Computed values

Crystal	Symmetry	System	Theory	Result	measured
NbTiGe4(110) surface	No. 22	4.4 Å slab	DFT (PBE)	surface energy 1.06 J/m²	-
alpha-TiCl3	-	-	PBE+D3(BJ)	calculated band gap 0.00 eV	-
BN	No. 187	freestanding sheet, layer count 2	HSE06@PBE	calculated smallest direct gap 5.932 eV	BN (hexagonal (layered), P63/mmc): smallest direct gap = 6.42 eV (film, 300 K, photocurrent excitation spectroscopy)
ordered CdS0.875Se0.125	No. 65	-	r2SCAN meta-GGA	calculated widest gap near the Fermi level 0.438 eV; calculated gap between filled and empty levels 0.438 eV	-